Task: estimate the HSE06 result for MoAu3 (space group R-3m).
Answer: theoretical band-gap energy 0.00 eV

Task: estimate the HISS result for cubic TiRuCoGa (space group F-43m, #216) (at p = 8 GPa) (remark: without LO-TO splitting).
Answer: highest phonon wavenumber at q = 0 (without LO–TO splitting) 304 cm-1

Q: What does PET-OMAD-S (machine-learned potential) give for tetragonal Nb3Mo (space group P4/mmm, #123)?
A: The Debye temperature from elastic wave velocities is 255.9 K.
Measurements on Nb3Mo (alloy, Im-3m) find a Debye temperature of 305 K (calorimetric, low-temperature specific heat).

Q: What does GGA-PBEsol give for monoclinic CrGaV2O8 (space group C2/m, #12)?
A: The V/N is 11.4 Å³/atom.

Task: estimate the r²SCAN result for orthorhombic KTaO3 (KTO) (space group Amm2, #38).
Answer: theoretical band-gap energy 2.63 eV
In the lab, KTaO3 (Pm-3m) shows a band gap of 3.5 eV (powder, diffuse reflectance).

Task: estimate the r²SCAN result for tetragonal Nb2V2GeSi (space group P4mm, #99).
Answer: V/N 15.0 Å³/atom

Task: estimate the r²SCAN result for monoclinic Si4Ge2SnC (space group Cm, #8).
Answer: ΔH_f 0.41 eV per atom

Task: estimate the SOGGA result for trigonal In2AgSn2 (space group P-3m1, #164).
Answer: V/N 25.2 Å³/atom

Q: What does HSE06 give for tetragonal MgY2SiN4 (space group I-42m, #121)?
A: The theoretical E_g^dir is 3.229 eV.

Task: estimate the HSE06 result for tetragonal TaAgZnIn (space group P4mm, #99).
Answer: lowest zone-centre optic mode frequency (negative when imaginary) 76.24 cm-1

Task: estimate the r²SCAN result for monoclinic Ba2Ag2Bi2SeS5 (space group Pm, #6).
Answer: theoretical band-gap energy 1.46 eV

Q: What does PET-MAD-S 1.6 (machine-learned potential) give for orthorhombic BaTi2O5 (barium dititanate) (space group Pmmn, #59)?
A: The lowest zone-centre optic mode frequency (negative when imaginary) is 67.50 cm-1.

Q: What does GGA-PBEsol give for rhombohedral PbCdSe2 (space group R-3m, #166) (uniaxially strained by +2% along [0001])?
A: The V/N is 25.4 Å³/atom.

Task: estimate the GGA-PBEsol result for hexagonal Ta2Sn (space group P6_3/mmc, #194).
Answer: theoretical density 14.34 g cm⁻³, mean distance to the closest neighbouring atom 2.777 Å, cell parameter a 4.784 Å, unit-cell parameter c 5.615 Å and average Sn-site bond length (11 nearest neighbors) 2.954 Å

Q: What does HSE06 give for trigonal MgLaCu2P2 (space group P-3m1, #164)?
A: The K_0 is 89 GPa.

Task: estimate the r²SCAN result for FeCuN (space group P4/nmm) (at 12 GPa).
Answer: total magnetic moment per atom 1.14 μB per atom

Task: estimate the GGA-PBEsol result for monoclinic CaMg3H4P4 (space group P2, #3) (remark: without LO-TO splitting).
Answer: highest phonon wavenumber at q = 0 (without LO–TO splitting) 2194 cm-1

Q: What does MACE-MPA-0 (machine-learned potential) give for tetragonal Sc3Pd2Ni (space group P4/mmm, #123) (uniaxially strained by -3% along [110]) (remark: without LO-TO splitting)?
A: The highest phonon wavenumber at q = 0 (without LO–TO splitting) is 212 cm-1.

Task: estimate the GGA-PBEsol result for CaAgGa3 (space group I-4m2).
Answer: electronic DOS in a window of about ±0.2 eV centered on the Fermi energy 0.344 states/eV per atom, Hill shear modulus 27.51 GPa, Hill Young's modulus E_H 72.53 GPa, stiffness matrix element C11 99.05 GPa, stiffness matrix element C12 32.42 GPa and stiffness matrix element C13 58.36 GPa

Q: What does HSE06 give for trigonal BaSrAl2Ga2O8 (space group P-3, #147) ((0001) biaxial strain, ε_∥ = +1%, ε_⊥ = 0)?
A: The theoretical E_g^dir is 5.282 eV.

Task: estimate the MACE-MPA-0 (machine-learned potential) result for Pt5Mg (space group P4/mmm).
Answer: lowest zone-centre optic mode frequency (negative when imaginary) 49.14 cm-1

Q: What does PET-OMat-S (machine-learned potential) give for monoclinic Hg3NI3 (space group Pm, #6)?
A: The ΔH_f is 0.07 eV per atom.

Q: What does r²SCAN give for trigonal Pt2Al3 (space group P-3m1, #164)?
A: The V/N is 15.9 Å³/atom.

Q: What does HSE06 give for cubic HfTa3CN3 (space group Pm-3m, #221)?
A: The electronic DOS in a window of about ±0.2 eV centered on the Fermi energy is 0.318 states/eV per atom.